Computed values

Crystal & Space group & expt. & Theory & Result \\
\hline
cubic Co1 Ni1 Ti2 & Fm-3m, cubic & - & r²SCAN & volume 13.4 Å³ per atom \\
TmCoGa3 & Pnma & - & r²SCAN & shear modulus 53 GPa; Young's modulus 135 GPa \\
tetragonal AgInS2 & - & - & AFQMC on cohesion (with the RPA's size correction) & cohesive energy by AFQMC 3.46 eV per atom; share of the cohesive energy that comes from correlation 43.3 % \\
orthorhombic Fe2 Ge1 N1 Na1 & Cmcm, orthorhombic & - & r²SCAN & magnetic moment 0.00 μB per atom \\
tetragonal Nb5 Si3 & I4/mcm, tetragonal & volume = 16.03 Å³/atom (diffraction) & r²SCAN & volume 16.1 Å³ per atom \\
(111) cubic Hg2 Sn1 Th1 surface & Fm-3m, cubic & - & r²SCAN & surface energy 0.55 J/m² \\
cubic La2 O7 Zr2 & Fd-3m, cubic & density = 5940 kg/m³, or 5.94 g/cm³ & r²SCANh & computed least direct gap 5.45 eV; density 6.04 g/cm³; energy above competing phases -60 meV/atom \\
pyrochlore Y2Ti2O7 & Fd-3m & - & HSE06 & magnetic moment 0.00 μB per atom \\